TaMo3Se4Te4 in Cm, neutral Mo vacancy (site 1 of 3), 24-atom cell by r2SCAN+rVV10 => density of states within about 0.4 eV of the Fermi level 0.455 states/eV per atom
CaAl2O4 in #11 by DD-r2SCANH => theoretical band gap 8.50 eV
SrCaZnP2 in Cmc21, (100) surface, 8.2 Å film by rev-vdW-DF2 => electron affinity 3.21 eV
L12 TiIr3, point defect Ag_Ir, sublattice concentration 1/24 by BEEF-vdW (remark: doubtful: it includes the strain energy of another functional's geometry) => substitution energy 1.67 eV
SrCaSi (110) in #216, film 7.8 angstroms in thickness by GW (G0W0@r2SCAN) => theoretical smallest direct gap 1.006 eV
ordered Mg0.75Cd0.25Te in #115, point defect Bi_Te (next to 2 Cd and 2 Mg), sublattice concentration 1/16 by LDA (remark: doubtful) => net spin moment of the cell 0.333 μB, largest spin moment on one atom 0.167 μB
Zr2TiGe2 in P4/mbm, (101) surface, 11.6 Å film by LDA => work function 3.96 eV
LuTaO4 in #12 by r2SCAN+rVV10 => volume 14.6 Å³/atom; vs experiment: LuTaO4 (P2/c): volume 11.92 Å³/atom (diffraction)
SnGe2Si4 in #44, neutral point defect V_Sn (next to 4 Si), 28 atoms per supercell by HSE (remark: doubtful: a label or description may not fit the structure that was computed) => theoretical gap between filled and empty levels 0.000 eV
CaLaZn (100) in #107, film 3.6 angstroms in thickness by r²SCAN => mean distance to the nearest neighbour 3.083 Å, distance between the film's outermost nuclei 3.240 Å, shortest distance between two atoms 2.936 Å
GaTeSiAs in #156 by rev-vdW-DF2 => theoretical band gap 0.15 eV
AgCdInS3 (010) in #8, film 4.1 angstroms in thickness by GGA-PBEsol => surface energy 0.34 J/m2
ordered Hf0.75Zr0.25N in #160, neutral point defect V_N (site 3 of 4), 32 atoms per supercell by rMS-RPBEl => density of states within about 0.4 eV of the Fermi level 0.347 states/eV per atom
Ta4FeRh in P4/mcc, (101) surface, 5.9 Å film by GGA-PBEsol => work function 4.36 eV
Ag2ZnSnS4 in I-42m, P substituting for Sn, 1 in 4 by LDA => theoretical gap between filled and empty levels 0.000 eV
Mo2Cr (0001) in #164, film 10.6 angstroms in thickness by r²SCAN => mean distance to the nearest neighbour 2.484 Å, distance between the film's outermost nuclei 9.256 Å, shortest distance between two atoms 2.409 Å
Heusler TiCu2Al, point defect Hf_Ti, sublattice concentration 1/8 by r²SCAN => substitution energy 0.00 eV
hexagonal LiO in #194 by HSE => lattice constant a 3.119 Å, lattice constant c 7.613 Å; vs experiment: a = 3.164, c = 7.724 Å (diffraction)
cubic GaAs, point defect Te_Ga, sublattice concentration 1/27 by SevenNet-l3i5+D3(BJ) (machine-learned potential) => substitution energy 1.94 eV
HfCoNiGa (110) in #216, film 8.5 angstroms in thickness by r²SCAN => net magnetic moment 0.32 μB/atom
CrGeO4 (110) in #109, film 6.6 angstroms in thickness by GGA-PBEsol => surface energy 1.17 J/m2
YVOSe2 in #12, point defect Ca_Y, sublattice concentration 1/6 by r²SCAN => lattice constant a 11.52 Å, lattice constant b 3.689 Å, lattice constant c 8.505 Å, mean distance from the doped site to its 3 nearest neighbours 2.369 Å, change in volume per atom 0.001 %
ScRhNi4 in #216, point defect Cu_Ni, sublattice concentration 1/16 by r²SCAN => density of states within about 0.4 eV of the Fermi level 1.099 states/eV per atom, spin polarisation near the Fermi level -57.32 %, net spin moment of the cell 9.771 μB, largest spin moment on one atom 0.633 μB
Eu2Ca4Sn5Pb3 in #5 by r²SCAN => net magnetic moment 1.00 μB/atom
Sr2Mg5Si3 in #35, point defect Y_Sr (12-fold site), sublattice concentration 1/6 by GGA-PBEsol => density of states within about 0.4 eV of the Fermi level 0.366 states/eV per atom
In3Si3PTe8 in #1, middle impurity pair by PBEsol+D3(BJ) (remark: doubtful: it includes the strain energy of another functional's geometry) => interaction energy of the pair (negative for attraction) 0.061 eV
Na6WP4 in #186, point defect As_P (7-fold site), sublattice concentration 1/16 by r²SCAN => substitution energy 0.06 eV
ordered K2.5Li0.5Sb in #166, point defect Mg_Li, sublattice concentration 1/4 by r²SCAN (remark: doubtful) => substitution energy 1.14 eV
TaCo2B4 (001) in #71, film 6.2 angstroms in thickness by PBEsol+DMFT => theoretical band gap 0.00 eV
Y2Pd12BiSb in #139 by GGA-PBEsol => density of states within about 0.4 eV of the Fermi level 0.420 states/eV per atom, energy of mixing from YPd6Sb and YPd6Bi in the P4/mmm structure 0.155 meV/atom
Ca2LaRh (110) in #63, film 3.7 angstroms in thickness by r2SCAN+SOC => work function 2.48 eV
MgAlB4 in P6/mmm, In substituting for Mg, 1 in 4 by r²SCAN => density of states within about 0.4 eV of the Fermi level 0.083 states/eV per atom